{"formula": "iron trigallide", "sg": "P42/mnm", "case": "Cu substitutional on Ga (Cu_Ga) (3-fold site), substituted fraction x = 1/24", "xc": "r²SCAN+rVV10", "remark": "doubtful", "M_tot per cell [μB]": 2, "maximum local spin moment [μB]": 1.526}
{"formula": "β-strontium cyanamide", "experiment": "volume 17.12 Å³/atom (293 K, diffraction)", "xc": "HSE", "V/N [Å3/atom]": 17.2}
{"formula": "GeSi9Sn4", "sg": "Cm", "case": "neutral vacancy on the Sn sublattice (V_Sn) (site 1 of 4), pure-element reservoirs, 42-atom supercell", "xc": "MACE-MPA-0 (machine-learned potential)", "defect formation energy [eV]": -0.40}
{"formula": "AuClRb2", "sg": "R-3m", "xc": "r²SCAN", "CBM effective mass [mₑ]": 0.45}
{"formula": "titanium trisulfide", "case": "neutral Ti-on-S antisite (Ti_S) (3-fold site) in a sheet, supercell size: 32 atoms", "xc": "GGA-PBEsol", "remark": "doubtful", "EA [eV]": 4.86}
{"formula": "KSbZn(11-20) surface", "sg": "P-6m2", "case": "t_film = 11.2 Å", "xc": "optB86b-vdW", "remark": "doubtful: it includes the strain energy of another functional's geometry", "surface energy per unit area [J/m2]": 0.52}
{"formula": "CaIr2O6", "sg": "P-31m", "xc": "GGA-PBEsol", "magnetization M [μB per atom]": 0.22}
{"formula": "Ti2Pt", "sg": "I4/mmm", "case": "(100) surface, 11.0 Å film", "xc": "vdW-DF-cx", "remark": "doubtful: it includes the strain energy of another functional's geometry", "surface energy per unit area [J/m2]": 2.62}
{"formula": "Mg5Zn", "sg": "P4/mmm", "xc": "PET-OMat-S (machine-learned potential)", "V/N [Å3/atom]": 21.4}
{"formula": "MnN2Ni", "sg": "I-42d", "case": "Fe substitutional on Ni (Fe_Ni), substituted fraction x = 1/8", "xc": "optB88-vdW", "density of states N(E) averaged over approximately EF ± 0.4 eV [states/eV per atom]": 0.706}
{"formula": "LaSc3Zn4", "sg": "P4/mmm", "case": "neutral La self-interstitial (La_i), supercell size: 32 atoms", "xc": "MS-PBEl", "density of states N(E) averaged over approximately EF ± 0.4 eV [states/eV per atom]": 0.809}
{"formula": "Cu7Ni", "sg": "P2/m", "case": "neutral vacancy on the Cu sublattice (V_Cu) (site 3 of 5), supercell size: 32 atoms", "xc": "optB86b-vdW", "density of states N(E) averaged over approximately EF ± 0.4 eV [states/eV per atom]": 0.474}
{"formula": "Ti2Ta3Ge3", "sg": "P63/mcm", "case": "neutral Ti-on-Ta antisite, 32-atom cell, from the pure elements", "xc": "HSE", "remark": "doubtful: it includes the strain energy of another functional's geometry", "defect formation energy [eV]": -0.92}
{"formula": "FSSm", "sg": "P4/nmm", "xc": "HSE", "maximum local spin moment [μB]": 4.924}
{"formula": "Sc6As3SeS2", "sg": "C2/m", "case": "neutral Sc-on-As antisite (site 2 of 2), 36-atom cell", "xc": "HSE", "density of states N(E) averaged over approximately EF ± 0.4 eV [states/eV per atom]": 0.398}
{"formula": "CuGa2Ta", "sg": "P4/mmm", "case": "Mo substitutional on Ta (Mo_Ta), substituted fraction x = 1/8", "xc": "r²SCAN+SOC", "remark": "doubtful: it includes the strain energy of another functional's geometry", "substitution energy [eV]": 0.59}
{"formula": "Mg8NbO18Ta3", "sg": "P3", "xc": "r²SCAN", "heat of formation [eV atom⁻¹]": -3.12}
{"formula": "Ta2W2S7Te", "sg": "P3m1", "case": "P substituting for S (site 5 of 7), 1 in 21", "xc": "rVV10", "substitution energy [eV]": 2.08}
{"formula": "C4TaTi3", "sg": "Cmmm", "case": "Hf substitutional on Ti (Hf_Ti) (site 1 of 2), substituted fraction x = 1/12", "xc": "GGA-PBEsol", "substitution energy [eV]": 0.20}
{"formula": "Cd5Se5TeZn", "sg": "P1", "case": "As substitutional on Se (As_Se) (site 2 of 5), substituted fraction x = 1/10", "xc": "LAK", "remark": "doubtful: it includes the strain energy of another functional's geometry", "substitution energy [eV]": 2.26}
{"formula": "OZr2", "case": "(010) thin film, ~8 Å thick", "xc": "HISS", "remark": "doubtful: this k-mesh is coarse for a metal", "WF [eV]": 3.79}
{"formula": "AlFe3Hf2", "sg": "P63/mmc", "case": "Mo substitutional on Hf (Mo_Hf), substituted fraction x = 1/12", "xc": "r²SCAN", "density of states N(E) averaged over approximately EF ± 0.4 eV [states/eV per atom]": 0.631, "spin polarization near the Fermi level [%]": -3.32, "M_tot per cell [μB]": 25.64, "maximum local spin moment [μB]": 2.137}
{"formula": "Al8Cu2IrRu", "sg": "C222", "case": "Pb substitutional on Al (Pb_Al) (next to 11 Al, 2 Cu, 1 Ir and 1 Ru), substituted fraction x = 1/24", "xc": "GGA-PBEsol", "density of states N(E) averaged over approximately EF ± 0.4 eV [states/eV per atom]": 0.391}
{"formula": "La3PAs2", "sg": "Immm", "xc": "GGA-PBEsol", "calculated band-gap energy [eV]": 0.00}